DFT results

C$_2$HfSi (R3m, #160), phosphorus-on-carbon substitution (next to 3 Hf and 1 Si), (0001) biaxial strain ε$_∥$ = +2.25% (ordered-cell indexing), 7.14% P
functional: revPBE
remark: doubtful: the moment doesn't fit the electron count, so bands are partly filled on this k-mesh
computed maximum gap around the Fermi energy: 0.777 eV
computed gap between the highest occupied and lowest unoccupied levels: 0.000 eV

La2Ni2In (P4/mbm), (100) surface, 3.8 Å film
functional: vdW-DF
computed electronic band gap: 0.0 eV
experimental value: bulk La2Ni2In (P4/mbm): band gap 0 eV (a metal, no gap)

silicon dioxide (P6$_3$22, #182)
functional: PBE0@PBE
computed maximum gap around the Fermi energy: 8.056 eV
computed gap between the highest occupied and lowest unoccupied levels: 8.056 eV
experimental value: SiO2 (phase not stated): band gap 9.0 eV (indirect)

MoTe$_4$W (P2$_1$/m, #11), neutral molybdenum-site vacancy, 24-atom supercell
functional: PBE+D3(BJ)
mean outward displacement of first-shell atoms from the defect site: 0.014 Å
largest atomic shift in the host crystal: 0.603 Å

CoTi (P4/mmm, #123)
functional: GGA-PBEsol
remark: doubtful: the cell and its end members may not have kept one structure
alloy formation energy referenced to the Fm$\bar{3}$m phases of titanium and cobalt: -451.6 meV atom⁻¹

BiI$_6$Sb (P312, #149)
functional: PBE+D3(BJ)
volume per atom: 41 A^3/atom

AgS$_2$Sc (R3m, #160)
functional: GGA-PBE
lattice constant a: 3.766 Å
lattice parameter c: 20.63 Å

BeSiZr (P6$_3$/mmc, #194), neutral silicon-site vacancy, 24-atom supercell
functional: LDA
remark: doubtful
total magnetic moment per cell: 0.376 μ_B
maximum local spin moment: 0.017 μ_B

InGaS3 (C2/m), (001) surface, 7.0 Å film
functional: LDA
remark: doubtful: a label or description may not fit the structure that was computed
computed electronic band gap: 1.2 eV
experimental value: bulk InGaS3 (P61): band gap 2.73 eV (imaging spectroscopic ellipsometry)

HfTaNbC3 (I4mm), (110) surface, 6.7 Å film
functional: PET-OMat-S (machine-learned potential)
E$_{surf}$: 1.4 J/m²

MgS$_2$Sn(110) surface (P4/mmm, #123), 5.6 Å slab
functional: GGA-PBE
E$_{surf}$: 0.1 J/m²

rhombohedral bismuth triselenide
functional: rSCAN
computed electronic band gap: 0.6 eV
experimental value: band gap 0.28 eV (tetradymite type)

3R-tungsten disulphide, sheet, 1-layer
functional: r2SCAN+D3(BJ)
IP: 5.9 eV
experimental value: WS2 (R3m): ionisation energy 5.74 eV (film, 1 layer)

Ni$_2$Pd(10$\bar{1}$0) surface (P$\bar{3}$m1, #164), 11.4 Å slab
functional: revPBE
remark: doubtful: it includes the strain energy of another functional's geometry
E$_{surf}$: 1.6 J/m²

Ruddlesden-Popper MnO$_4$Sr$_2$(001) surface, 18.8 Å slab
functional: MACE-MPA-0 (machine-learned potential)
remark: not the ground state
E$_{surf}$: 0.5 J/m²

GaAl3O6 (R3), Cd substituting for Ga, 1 in 4
functional: GGA-PBEsol
total magnetic moment per cell: 0.999 μ_B
maximum local spin moment: 0.102 μ_B

zinc blende gallium(III) nitride(110) surface, 11.3 Å slab
functional: HSE06@PBE
electron affinity (EA): 3.8 eV
experimental value: GaN (wurtzite, P63mc): electron affinity 4.1 eV (298 K)

rutile molybdenum dioxide
functional: LDA
magnetic moment per atom: 0.0 μB per atom

Al$_2$As$_2$Ga$_3$PSb$_2$ (Cm, #8)
functional: GGA-PBEsol
electron effective mass: 0.06 mₑ

Cd$_2$SeTe(100) surface (P4/nmm, #129), 6.3 Å slab
functional: WC
remark: doubtful
DOS near E$_F$ (about ±0.2 eV): 0.382 states/eV per atom

FeNi$_2$Pt$_2$(10$\bar{1}$1) surface (R$\bar{3}$m, #166), 9.1 Å slab
functional: GGA-PBEsol
magnetic moment per atom: 0.9 μB per atom

BeTi$_3$ (Immm, #71)
functional: GGA-PBE
formation energy from the elements: 0.0 eV atom⁻¹

CrPtTe2 (P-3m1), (11-20) surface, 4.2 Å film
functional: WC
work function: 4.5 eV

MoNbSe$_8$W$_2$ (P$\bar{6}$m2, #187), neutral molybdenum antisite on the tungsten site, 36-atom supercell
functional: r2SCAN+D3(BJ)
mean outward displacement of first-shell atoms from the defect site: 0.001 Å
largest atomic shift in the host crystal: 0.006 Å

table salt, neutral oxygen in an interstitial position, 32-atom supercell
functional: GGA-PBE
largest atomic shift in the host crystal: 0.643 Å

CrGe$_2$SSe$_2$ (Immm, #71)
functional: PET-OMat-S (machine-learned potential)
remark: doubtful: the cell and its end members may not have kept one structure
mixing energy relative to CrGe$_2$Se$_3$ and CrGe$_2$S$_3$ in the Immm structure: 10.35 meV atom⁻¹

L12 AlPt$_3$, zinc-on-aluminum substitution, on 1 of 8 sublattice sites
functional: GGA-PBE
DOS near E$_F$ (about ±0.4 eV): 0.644 states/eV per atom

Sb$_2$SrZn$_2$(11$\bar{2}$0) surface (P$\bar{3}$m1, #164), 4.5 Å slab
functional: r²SCAN
remark: doubtful: it includes the strain energy of another functional's geometry
E$_{surf}$: 0.5 J/m²

C54-titanium disilicide(010) surface, 6.1 Å slab
functional: GGA-PBEsol
nearest-neighbor distance averaged over all atoms: 2.502 Å
distance between the top and bottom atomic planes of the slab: 5.147 Å
shortest interatomic distance: 2.471 Å

NaPSr(10$\bar{1}$0) surface (P$\bar{6}$2m, #189), 20.0 Å slab
functional: PBE0@PBE
IP: 3.5 eV

MoSSe$_3$W (P3m1, #156), neutral tungsten-site vacancy, 24-atom supercell
functional: optB88-vdW
remark: doubtful: the moment doesn't fit the electron count, so bands are partly filled on this k-mesh
total magnetic moment per cell: 0.569 μ_B
maximum local spin moment: 0.068 μ_B

SnCdSe2 (P4/mmm), Ga substituting for Cd, 1 in 8
functional: PET-OMat-S (machine-learned potential)
energy of substitution: 0.1 eV